DFT results

ZrScIr3In2 [Pm] / DFT (PBEsol) / D(E) averaged from about 0.4 eV below to about 0.4 eV above E$_F$ 0.582 states/eV per atom / mixing energy relative to Sc$_2$Ir$_3$In$_2$ and Zr$_2$Ir$_3$In$_2$ in the R3m structure 3.119 meV atom⁻¹
YPt$_2$Cu$_2$ intermetallic [I4/mmm], (100)-oriented surface, 7.5 Å film / vdW-DF-C09 / D(E) averaged from about 0.2 eV below to about 0.2 eV above E$_F$ 0.321 states/eV per atom
PtCu$_4$ intermetallic [I4/mmm] / optB88-vdW (remark: doubtful: it includes the strain energy of another functional's geometry) / ΔE$_f$ -0.03 eV per atom
LaYO3 [C2/m] / HISS / calculated bandgap energy 6.20 eV
D022 Pt$_3$V [I4/mmm], Ir$_{\mathrm{V}}$, 20% Ir / LDA+SOC / D(E) averaged from about 0.4 eV below to about 0.4 eV above E$_F$ 0.996 states/eV per atom / total spin moment per cell 0.080 Bohr magnetons / largest local magnetic moment (spin contribution) 0.023 Bohr magnetons
8H-carborundum / DD-r²SCANH / calculated maximum gap around the Fermi energy 2.982 eV / calculated electronic gap between occupied and empty levels 2.982 eV; vs experiment: band gap 2.8 eV (8-layer polytype, optical)
B7N5P2 [R3m], Te substituting for P (site 1 of 2), 25% Te / r2SCAN meta-GGA / average distance from the impurity site to the 4 nearest atoms 2.637 angstrom / relative change in volume per atom 7.035 %
Fe$_2$Co$_3$Pt$_5$ intermetallic [P4/mmm], (110)-oriented surface, 5.7 Å film / DFT (PBEsol) / mean nearest-neighbor separation 2.599 angstrom / height difference between the highest and lowest nuclei in the film 3.734 angstrom / shortest interatomic contact 2.564 angstrom